Calculated properties

## zinc-blende ZnS (F-43m), -0.5% uniaxial strain along [110]
WC results
energy relative to the unstrained cell: 0.105 meV/atom
uniaxial stress, positive in tension: -0.369 GPa

## LuGaO₃ (lutetium gallium oxide) (P6₃/mmc, hexagonal), -3.6% strain along [1-100], no Poisson relaxation
rSCAN results
computed band gap: 3.51 eV

## HfTiO₄ (hafnium titanium oxide) (F-43m, cubic)
GW (G0W0 from PBE) results
computed band gap: 6.26 eV
experiment: HfTiO4 (orthorhombic, Pbcn): optical gap 3.42 eV (film, annealed, indirect allowed transition, XPS Hf:Ti 0.38:0.62, optical absorption)

## SiGe₅N₈ (Pm, monoclinic), shear strain of +1.5% between the [010] and [001] directions
vdW-DF-cx results
remark: doubtful
hole mass (harmonic mean over directions): 8.359 m_e

## CuCd₄P₃ (copper cadmium phosphide) (P-6m2, hexagonal), under an applied pressure of 1 GPa
DFT (r2SCAN) results
volume: 20.1 Å³/atom

## cubic PbZrO₃
PW91+SOC results
computed smallest direct gap: 2.185 eV

## nantokite (CuCl), +1.5% equibiaxial strain in (110)
DFT-PBE results
lowest optical phonon at the zone centre (negative if imaginary): 117.4 cm⁻¹

## In₂Al₂P₃As (R3m, rhombohedral)
SevenNet-0 (machine-learned potential) results
volume: 24.2 Å³/atom

## Cs₂SnPbI₆ (cesium tin lead iodide) (P4/m, tetragonal)
HSEsol results
computed smallest direct gap: 1.526 eV
experiment: Cs2SnPbI6 (alloy, Pnma): band gap 1.35 eV (film, optical absorption onset)

## Ti-Cu compound TiCu (P-6m2, hexagonal), under an applied pressure of 10 GPa
DFT-PBEsol results
change in volume: -6.802 %

## BiSbSe₃ (R3m, rhombohedral), uniaxial strain ε = -1% along [11-20]
DFT (LDA) results
volume: 26.3 Å³/atom

## TaNb₄N₅ (tantalum niobium nitride) (P-6m2, hexagonal)
DFT (r2SCAN) results
volume: 10.9 Å³/atom

## 2H-SnS₂
GW (G0W0 from PBE) results
computed smallest direct gap: 2.555 eV
experiment: smallest direct gap 2.88 eV (CdI2 type (C6), direct transition, optical absorption)

## Ti₄Ni₄GeSi₃ (Pm, monoclinic), shear strain of +4.5% between the [010] and [001] directions
DFT-PBE results
density of states within about 0.4 eV of the Fermi level: 0.533 states/eV per atom

## Mg₂CdZnO₄ (magnesium cadmium zinc oxide) (Pm, monoclinic)
DFT-PBEsol results
volume: 12.9 Å³/atom

## cubic SrRuO₃, under an applied pressure of 7.5 GPa
hybrid DFT (HSE06) results
largest spin moment on one atom: 1.112 μB
experiment: SrRuO3 (Pnma): ordered moment 1.4 μB (for Ru, at a low temperature, by neutron diffraction, on a powder)

## TiTa₂V₅C₄ (titanium tantalum vanadium carbide) (P3m1, trigonal)
SevenNet-l3i5 (machine-learned potential) results
shear modulus (Hill average): 77.27 GPa
Young's modulus (Hill average): 205.4 GPa
elastic constant C11: 315.8 GPa
elastic constant C12: 132.0 GPa
elastic constant C13: 145.4 GPa
elastic constant C33: 325.8 GPa

## W-Re compound W₃Re (P2/m, monoclinic)
PET-MAD-S 1.6 (machine-learned potential) results
formation energy: 0.03 eV/atom

## ZnSn₂GeO₄ (Cm, monoclinic)
rev-vdW-DF2 results
formation energy: -1.34 eV/atom

## PbSrSn₂O₆ (lead strontium tin oxide) (P4mm, tetragonal)
DFT-PBE results
formation energy: -1.74 eV/atom

## Ga₅N₂Sb₃ (Imm2, orthorhombic), under an applied pressure of 3 GPa
SCAN results
density of states within about 0.2 eV of the Fermi level: 0.225 states/eV per atom

## SiGe (I-4m2), on the lattice of SiSn
DFT-PBEsol results
mean distance to the nearest neighbour: 2.755 Å
mean distance from the Ge site to its 6 nearest neighbours: 2.834 Å

## K₃SbSe₄ (R3c, rhombohedral)
PET-OMAD-S+D3(BJ) (machine-learned potential) results
remark: doubtful
volume: 28.5 Å³/atom
experiment: volume 31.74 Å³/atom (diffraction)

## Na (I4/mmm)
PET-OMat-S (machine-learned potential) results
bulk modulus: 8 GPa
experiment: Na (phase not stated): bulk modulus 6.8 GPa (single crystal, 195 K, from single-crystal elastic constants)